Calculated properties

HSE06 hybrid DFT run on Ge3TeSe2 (P3m1) finished: calculated band gap = 0.69 eV
HSE06 hybrid DFT run on wurtzite ZnO finished: calculated band gap = 2.53 eV [experimental value: band gap 3.35 eV (300 K)]
GW (G₀W₀@r2SCAN) run on Sr2P2Se6 (P21/c) finished: calculated band gap = 3.85 eV
r2SCAN meta-GGA run on MgS2O7 (P-1) finished: calculated band gap = 6.62 eV
HSE06 hybrid DFT run on YKC8O8 (P4/mcc) finished: calculated band gap = 3.71 eV
r2SCAN+U+rVV10 run on SrTe2 (Pa-3) finished: calculated band gap = 1.95 eV
r2SCAN+U run on ludwigite-type Ni2FeO5B finished: calculated band gap = 1.84 eV
HSE06 with spin-orbit coupling run on Zn2CdCaTe4 (I-42m) finished: calculated band gap = 1.86 eV
HSE06 hybrid DFT run on Ba3RaN2F2 (Cm) finished: calculated band gap = 1.89 eV
r2SCAN+rVV10 run on InGeTe3 (P-31m) finished: calculated band gap = 0.73 eV
HSE06 hybrid DFT run on Ba4N2HBr (R-3m) finished: calculated band gap = 2.00 eV
r2SCAN+U run on hexagonal CdCsBr3 finished: calculated band gap = 3.59 eV [experimental value: optical gap 4.1 eV (experimental value quoted from earlier work)]
r2SCAN+U+rVV10 run on Ti2SnO6 (P42/mnm) finished: calculated band gap = 2.26 eV
HSE06 hybrid DFT run on YNa2KI6 (R3) finished: calculated band gap = 4.48 eV
HSE06 hybrid DFT run on Bi2BaO4 (C2/m) finished: calculated band gap = 3.78 eV
HSE06 hybrid DFT run on SnCdP2 chalcopyrite finished: calculated band gap = 1.14 eV [experimental value: band gap 1.17 eV (chalcopyrite, 298 K, direct)]